DFT results

CuAl₇ (Pmmm) was studied in PBEsol, where its density of states within about 0.2 eV of the Fermi level equals 0.393 states/eV per atom. Within PBE+D3(BJ), TiVI6 (P-31m) is found to have a density of states within about 0.2 eV of the Fermi level of 0.550 states/eV per atom, a spin polarisation near the Fermi level of 54.90 % and a largest spin moment on one atom of 2.133 μB. Within PBEsol, ZrNiGeSi (Pmn2₁) is found to have a density of states within about 0.2 eV of the Fermi level of 0.294 states/eV per atom. cubic perovskite calcium ferrate(IV) (Pm3̄m) was studied in LDA, where its density of states within about 0.2 eV of the Fermi level equals 0.243 states/eV per atom, its spin polarisation near the Fermi level equals -34.51 % and its largest spin moment on one atom equals 2.306 μB. Experimentally, CaFeO3 (Pnma) has an ordered moment of 3.5 μB (for Fe, the larger of two Fe moments, in a spiral model, at 15 K, by neutron diffraction, on a powder). ZrTaGe₂Si₂ (C2) was studied in PBEsol, where its density of states within about 0.2 eV of the Fermi level equals 0.257 states/eV per atom. TaNbSe8 (P422) was studied in rSCAN, where its density of states within about 0.2 eV of the Fermi level equals 0.244 states/eV per atom. TaNbCN (P3m1) (pressurized to 2.5 GPa) was studied in SCAN, where its density of states within about 0.2 eV of the Fermi level equals 0.380 states/eV per atom and its mean Fermi velocity equals 4.668 10⁵ m/s. B2 ScAg (Pm3̄m) was studied in optB86b-vdW, where its density of states within about 0.2 eV of the Fermi level equals 0.848 states/eV per atom and its mean Fermi velocity equals 4.299 10⁵ m/s. FeB-type TiSi (Pnma) (-2.4% uniaxial strain along [100]) was studied in WC, where its density of states within about 0.2 eV of the Fermi level equals 0.284 states/eV per atom. CoRuSi₂ (P4mm) (pressurized to 3 GPa) was studied in PBE, where its density of states within about 0.2 eV of the Fermi level equals 0.608 states/eV per atom and its mean Fermi velocity equals 2.758 10⁵ m/s. Within r2SCAN, a sheet of CuGaTe2 is found to have a density of states within about 0.2 eV of the Fermi level of 0.583 states/eV per atom. Within PBE, SrTi₃O₆ (R32) is found to have a density of states within about 0.2 eV of the Fermi level of 0.498 states/eV per atom, a spin polarisation near the Fermi level of 90.10 % and a largest spin moment on one atom of 0.867 μB. TiNiGe₂Si₂ (C2) was studied in PBE, where its density of states within about 0.2 eV of the Fermi level equals 0.530 states/eV per atom. C54 titanium disilicide (ε = +3% along [001], all other strain components zero) was studied in vdW-DF-C09, where its density of states within about 0.2 eV of the Fermi level equals 0.394 states/eV per atom. Within PBE+D3(BJ), CdZn₂Sb₂ (P4̄2m) (remark: doubtful) is found to have a density of states within about 0.2 eV of the Fermi level of 0.221 states/eV per atom. Within PBEsol+D3(BJ), B2 AgMg (fixed AgCd cell) is found to have a density of states within about 0.2 eV of the Fermi level of 0.282 states/eV per atom, a mean Fermi velocity of 12.90 10⁵ m/s, a shear modulus (Hill average) of 32.77 GPa, a Young's modulus (Hill average) of 85.21 GPa, an elastic constant C11 of 88.54 GPa and an elastic constant C12 of 62.22 GPa. In the lab, unstrained AgMg (B2, Pm-3m) shows a C12 of 56 GPa (single crystal, 298 K). In the lab, unstrained AgMg (beta', Pm-3m) shows a C11 of 85.35 GPa (single crystal, 200 K). Co₂GaAl (P4/mmm) (under biaxial strain of -1% in the (110) plane) was studied in PBE+SOC, where its density of states within about 0.2 eV of the Fermi level equals 0.522 states/eV per atom and its mean Fermi velocity equals 2.521 10⁵ m/s. Within PBEsol, BiTiO₃ (Pm3̄m) (pressurized to 8 GPa) is found to have a density of states within about 0.2 eV of the Fermi level of 0.430 states/eV per atom. Within r2SCAN, D023 hafnium trialuminide is found to have a density of states within about 0.2 eV of the Fermi level of 0.265 states/eV per atom. Within r2SCAN, MnFe3 (Pmm2) (+1.6% biaxial strain in the (010) plane) is found to have a density of states within about 0.2 eV of the Fermi level of 1.091 states/eV per atom, a mean Fermi velocity of 3.041 10⁵ m/s, an energy relative to the unstrained cell of 10.18 meV/atom and a mean in-plane stress, positive in tension of 9.977 GPa. ZrNiCu (P6̄2m) was studied in PBEsol, where its density of states within about 0.2 eV of the Fermi level equals 0.753 states/eV per atom. Within r2SCAN+SOC, a free-standing 2D crystal of MoReS₄ (-3% equibiaxial in-plane strain) is found to have a density of states within about 0.2 eV of the Fermi level of 0.467 states/eV per atom. Within r2SCAN, Zr3TaAl2C2 (P3m1) (-0.75% uniaxial strain along [0001]) is found to have a density of states within about 0.2 eV of the Fermi level of 0.343 states/eV per atom, an energy relative to the unstrained cell of 0.581 meV/atom and a uniaxial stress, positive in tension of -1.533 GPa. Within PBEsol, copper thiogallate (R3̄m) (+3% biaxial (0001) strain at constant perpendicular cell length) is found to have a density of states within about 0.2 eV of the Fermi level of 0.408 states/eV per atom, a mean Fermi velocity of 4.162 10⁵ m/s, an energy relative to the unstrained cell of 19.18 meV/atom and a mean in-plane stress, positive in tension of 6.488 GPa. Within LDA, WVSe₄ (Cmmm) is found to have a density of states within about 0.2 eV of the Fermi level of 0.896 states/eV per atom, a spin polarisation near the Fermi level of 15.04 % and a largest spin moment on one atom of 0.527 μB. BaSrCr₂O₆ (Fm3̄m) (under biaxial strain of +1% in the (001) plane) was studied in PBEsol, where its density of states within about 0.2 eV of the Fermi level equals 0.720 states/eV per atom, its largest spin moment on one atom equals 1.601 μB, its energy relative to the unstrained cell equals 2.010 meV/atom and its mean in-plane stress, positive in tension equals 3.028 GPa. AgAu₂Sn (F4̄3m) (fixed AgCu₂Sn cell) was studied in PBEsol, where its density of states within about 0.2 eV of the Fermi level equals 0.231 states/eV per atom and its mean Fermi velocity equals 10.56 10⁵ m/s. Within PBEsol, MgAl (P2/m) ([001] axis strained uniaxially by +1%) is found to have a density of states within about 0.2 eV of the Fermi level of 0.454 states/eV per atom and a uniaxial stress, positive in tension of 0.550 GPa. FeCoB2 (P21/m) (-2% biaxial strain in the (100) plane) was studied in PBEsol, where its density of states within about 0.2 eV of the Fermi level equals 0.634 states/eV per atom, its spin polarisation near the Fermi level equals -68.37 %, its largest spin moment on one atom equals 0.967 μB, its energy relative to the unstrained cell equals 9.894 meV/atom and its mean in-plane stress, positive in tension equals -10.64 GPa. HfZrVN3 (Imm2) (+2% biaxial strain in the (001) plane, other dimensions held) was studied in PBEsol, where its density of states within about 0.2 eV of the Fermi level equals 0.464 states/eV per atom, its spin polarisation near the Fermi level equals 22.12 %, its largest spin moment on one atom equals 1.322 μB, its energy relative to the unstrained cell equals 15.53 meV/atom and its mean in-plane stress, positive in tension equals 11.34 GPa. Within PBE, TiLi₂Al (Fm3̄m) is found to have a density of states within about 0.2 eV of the Fermi level of 0.596 states/eV per atom, a mean Fermi velocity of 3.258 10⁵ m/s, a shear modulus (Hill average) of 45.77 GPa, a Young's modulus (Hill average) of 108.9 GPa, an elastic constant C11 of 89.18 GPa and an elastic constant C12 of 43.30 GPa. Ti₃Ni₃Al₂ (Pm) was studied in r2SCAN+rVV10, where its density of states within about 0.2 eV of the Fermi level equals 0.821 states/eV per atom.